Simulation summary

PBE+D3 gives Ga2AlP3(100) (space group I-4m2) (7.7 Å film) an ionization potential of 5.52 eV.

r²SCAN+D3(BJ) gives a two-dimensional crystal of Sb4S3Te3 an ionization potential of 5.44 eV.

rev-vdW-DF2 gives a two-dimensional crystal of orthorhombic tin selenide (space group Pnma) (3 layers) an ionization potential of 4.53 eV. Experimentally, SnSe (orthorhombic (GeS-type, Pnma)) has an ionisation energy of 4.92 eV ((100) face, XPS secondary cut-off).

rev-vdW-DF2 predicts that a sheet of Ge4SSeTe2 (space group Pm) (1 layer) (remark: doubtful) has an ionization potential of 4.71 eV.

r²SCAN predicts that Ga2AlAsSb2(100) (space group Imm2) (4.3 Å film) has an ionization potential of 5.11 eV.

r²SCAN predicts that the (010) surface of In3Al2GaP3As3 (space group Cm) (18.4 Å film) has an ionization potential of 5.44 eV.

GGA-PBEsol predicts that the (11-20) surface of Hg4ZnSe5 (space group R3m) (8.5 Å film) has an ionization potential of 5.37 eV.

PBE+D4 gives InAl2PAs2(010) (space group Cm) (6.1 Å film) an ionization potential of 5.22 eV.